Crystal	Symmetry	System	Theory	Remark	Result	measured
Zr2TiSiO8	Cmmm	-	DFT-PBE	-	volume 11 Å³/atom	-
antifluorite diberyllium carbide	-	-	DFT-r2SCAN	-	volume 7 Å³/atom	volume = 6.77 Å³/atom (diffraction)
Al3As2Sb	I-4m2	-2% biaxial strain in the (001) plane	DFT-r2SCAN	without LO-TO splitting	highest zone-center phonon frequency 387 cm-1	-
PtWSe4	P2/m	-	rev-vdW-DF2	-	formation energy -0.2 eV/atom	-
cubic barium titanium oxide	Pm-3m	-	DFT-HSE06	-	calculated band gap 3.2 eV	band gap = 3.41 eV (thermal gap from high-temperature equilibrium conductivity (above 600 C), conductivity minimum vs PO2)
ZrSi2N4	Pm	-	PBE0	-	calculated band gap 4.0 eV	-
InNaO	P4/mmm	+1% biaxial strain in the (001) plane, other dimensions held	DFT-PBEsol	-	calculated band gap 0.0 eV	-
Li2Ag4O3	P-3m1	at 4 GPa	DFT-PBEsol	-	volume 12 Å³/atom	-
LaLuTa2O8	C2	+2% biaxial strain in the (001) plane	DFT-PBE	-	hole mass (harmonic mean over directions) 1.855 m_e; energy relative to the unstrained cell 5.181 meV/atom; mean in-plane stress, positive in tension 3.138 GPa	-
In2GaP2As	P3m1	-	DFT-r2SCAN	-	volume 25 Å³/atom	-
chromium(III) nitride	I4/mmm	-1% uniaxial strain along [001]	DFT-PBEsol	-	mean transverse strain 0.136 %	-
VTaO4	Pnc2	-	DFT-HSE06	-	largest spin moment on one atom 1.533 μB	-
marcasite-type ruthenium diantimonide	-	+1.5% biaxial strain in the (100) plane, other dimensions held	DFT-PBE	-	energy relative to the unstrained cell 7.552 meV/atom; mean in-plane stress, positive in tension 3.503 GPa	-
orthorhombic perovskite DyNiO3	-	-	PBE+U	-	volume 11 Å³/atom	-
ZrTaCN	R3m	+3% biaxial strain in the (0001) plane	DFT-PBE	-	density of states within about 0.2 eV of the Fermi level 0.331 states/eV per atom; mean Fermi velocity 7.116 10⁵ m/s; energy relative to the unstrained cell 32.23 meV/atom; mean in-plane stress, positive in tension 14.27 GPa	-
AgFeC2O6	R-3	-1% uniaxial strain along [0001]	DFT-PBE	not the ground state	lattice constant a 4.852 Å; lattice constant c 16.50 Å; density 4.202 g/cm³; mean distance to the nearest neighbour 1.490 Å; shortest distance from Fe to its first shell of neighbours 2.049 Å; longest distance from Fe to its first shell of neighbours 2.049 Å	-